| Compound | Space group | Case | Functional | Remark | Result | measured |
|---|---|---|---|---|---|---|
| Sn3Cd4SeTe6 | C2/m | - | vdW-DF-cx | - | DOS within ~0.4 eV of E_F 0.194 states/eV per atom | - |
| PtPd15 | P-6m2 | using the PtAu15 cell parameters | DFT (PBEsol) | - | DOS within ~0.4 eV of E_F 2.164 states/eV per atom | - |
| Mo2CoPtAl8 | R3 | - | r2SCAN meta-GGA | - | DOS within ~0.4 eV of E_F 0.335 states/eV per atom | - |
| FeCoPd4Ni5 | Cm | biaxially strained by +3% in the (001) plane | r2SCAN meta-GGA | - | DOS within ~0.4 eV of E_F 0.853 states/eV per atom; spin polarization near E_F -67.33 %; maximum local spin moment 3.303 μB; strain energy 16.51 meV/atom; mean in-plane stress σ_∥ (positive = tensile) 6.772 GPa | - |
| Sc2Ni9Ga | P4/mmm | biaxially strained by +1.2% in the (001) plane | DFT (PBEsol) | - | DOS within ~0.4 eV of E_F 0.997 states/eV per atom; spin polarization near E_F -19.26 %; maximum local spin moment 0.288 μB; strain energy 1.833 meV/atom; mean in-plane stress σ_∥ (positive = tensile) 2.070 GPa | - |
| LaCe2Sn3Bi6 | C2/m | uniaxial strain ε = +1% along [010] | HISS | - | DOS within ~0.4 eV of E_F 0.699 states/eV per atom | - |
| LaAg3O4 | Pm-3n | - | HSEsol | - | DOS within ~0.4 eV of E_F 0.271 states/eV per atom | - |
| L10 PtFe | P4/mmm | +1.6% biaxial strain in the (001) plane | optB88-vdW | not the ground state | DOS within ~0.4 eV of E_F 1.353 states/eV per atom; maximum local spin moment 2.926 μB | PtFe (P4/mmm): ordered moment = 2.8 μB (for Fe, by neutron diffraction, on a bulk sample) |
| Pu2InSi | P4/mmm | - | PBEsol+SOC | not the ground state | DOS within ~0.4 eV of E_F 2.139 states/eV per atom; maximum local spin moment 4.907 μB; largest absolute orbital contribution to an atom's magnetic moment 1.999 μB | - |
| CoAl2SO8 | Cmmm | biaxially strained by -1.6% in the (001) plane | DFT (PBEsol) | - | DOS within ~0.4 eV of E_F 0.224 states/eV per atom; spin polarization near E_F -60.32 %; maximum local spin moment 0.671 μB; mean in-plane stress σ_∥ (positive = tensile) -7.364 GPa | - |
| Zr3Bi2Sb | Cmcm | - | WC | - | DOS within ~0.4 eV of E_F 0.644 states/eV per atom | - |
| Nb4Co3Ni3Cu2 | Pm | using the Nb4Co3Ni3Al2 cell parameters | HSE06 hybrid DFT | doubtful: the cells may differ in a second way, such as a distortion that only some of them made, so their differences needn't come from the stated change | DOS within ~0.4 eV of E_F 0.772 states/eV per atom | - |